Simulation summary

Formula	Symmetry	Case	Theory	Result	measured
trigonal SrPb₂Te₃	P3̄m1, #164	on the lattice of SrSn2Te3	PBEsol	mean electron effective mass 0.16 electron masses	-
ZrIrSi	P21/m	-	PET-OMAD-S (machine-learned potential)	energy relative to the P-62m structure -12.42 meV/atom	-
cubic YGaF₆	Fm3̄m, #225	-	PBEsol	volume 16.6 Å³ per atom	-
MgLa2CoO6	R-3	+1.6% uniaxial strain along [0001]	optB86b-vdW	net magnetic moment 0.10 μB per atom	-
KHgPS4	I-4	-	PBEsol	formation energy -0.50 eV per atom	-
monoclinic Ta₄TiV₃Fe₄	P2/m, #10	-	vdW-DF2	volume 14.8 Å³ per atom	-
hexagonal Mn₂Ge	P6₃/mmc, #194	spins ferromagnetic	HSE12s	density of states within about 0.4 eV of the Fermi level 0.396 states/eV per atom; spin polarisation near the Fermi level -46.14 %; largest spin moment on one atom 3.749 μB	-
tetragonal TaNb₆	I4/mmm, #139	-	r2SCAN+SOC	theoretical band gap 0.00 eV	-
rhombohedral CdScSbS	R3m, #160	on the lattice of CdInSbS	HSE06	theoretical band gap 1.07 eV	-
cubic NiZn	Pm3̄m, #221	on the lattice of NiNb	LDA	net magnetic moment 0.00 μB per atom	-
Pb4CdS3Se2	I4/mmm	-1.2% uniaxial strain along [001]	evGW0@r2SCAN	theoretical smallest direct gap 1.017 eV	-
orthorhombic Ru₄CoNi₃	Imm2, #44	at 20 GPa	r2SCAN	net magnetic moment 0.18 μB per atom	-
rhombohedral In₇P₂AsSb₄	R3m, #160	-	PBEsol	volume 31.0 Å³ per atom	-
triclinic Ag₂CdGeS₃Te	P1, #1	-	HSE06	formation energy -0.36 eV per atom	-
hexagonal tungsten disulfide (WS₂)	P6̄m2, #187	+1.5% biaxial strain in the (0001) plane	LC-ωPBE	theoretical smallest direct gap 6.013 eV	WS2 (P63/mmc): smallest direct gap = 1.97 eV (roughly, as the A exciton's energy, at an unstated temperature, by spectroscopic ellipsometry, on exfoliated multilayer flakes)
hexagonal CaAl₂As₂	P6₃/mmc, #194	-	r2SCAN	shear modulus (Hill average) 45.40 GPa; Young's modulus (Hill average) 110.3 GPa; elastic constant C11 131.6 GPa; elastic constant C12 34.13 GPa; elastic constant C13 31.76 GPa	-